Calculated properties

ordered HgSe0.25Te0.75 (P-43m), -3.6% uniaxial strain parallel to [111]
functional: PBE+D3
strain energy per atom: 4.392 meV per atom
σ_uniaxial (tensile > 0): -1.184 GPa

TiSiC2 (Ima2)
functional: DFT (PBE)
remark: doubtful: it includes the strain energy of another functional's geometry
formation energy from the elements: -0.10 eV/atom

Sn2Cu5Ag (Pm)
functional: DFT (PBE)
density of states within about 0.2 eV of the Fermi energy: 0.286 states/eV per atom

Co2FeW3C (Fd-3m)
functional: DFT (PBE)
net magnetization: 0.55 μB/atom

Hf5SiN8 (I-4)
functional: DFT (PBE)
average volume per atom: 13.1 Å3/atom

ilmenite TiNiO3, +1.2% (0001) biaxial strain
functional: DFT (PBE)
largest atomic spin magnetic moment: 1.531 Bohr magnetons
strain energy per atom: 3.159 meV per atom
average in-plane normal stress (+ tensile, − compressive): 4.327 GPa
observed: unstrained TiNiO3 (R-3): ordered moment = 2.25 μB (powder, for Ni, neutron diffraction)

ordered PbZr0.5Ti0.5O3 (Pmm2), +1.5% (010) biaxial strain
functional: DFT (PBEsol)
maximum first-shell bond length around lead: 2.914 Å
strain component in the direction normal to (010): -1.020 %

OsNa2O4 (P-62m), (0001) in-plane biaxial strain of -3.6%, no out-of-plane cell relaxation
functional: DFT (PBE)
remark: doubtful: the gap is so narrow that the bands may be inverted
orientationally averaged effective hole mass (harmonic average): 1.441 m0

alpha-Ti (P6_3/mmc)
functional: DFT (r2SCAN)
density of states within about 0.2 eV of the Fermi energy: 0.900 states/eV per atom
mean Fermi velocity ⟨vF⟩: 3.170 10⁵ m/s

ZrSiC2 (P3m1)
functional: DFT (PBE)
average volume per atom: 13.6 Å3/atom

ScBiO3 (R3m), at 5 GPa
functional: HSEsol
calculated direct band gap: 4.574 eV

HfTiCN (P4/mmm), (001) in-plane biaxial strain of +2%, no out-of-plane cell relaxation
functional: AM05
density of states within about 0.2 eV of the Fermi energy: 0.289 states/eV per atom
mean Fermi velocity ⟨vF⟩: 6.773 10⁵ m/s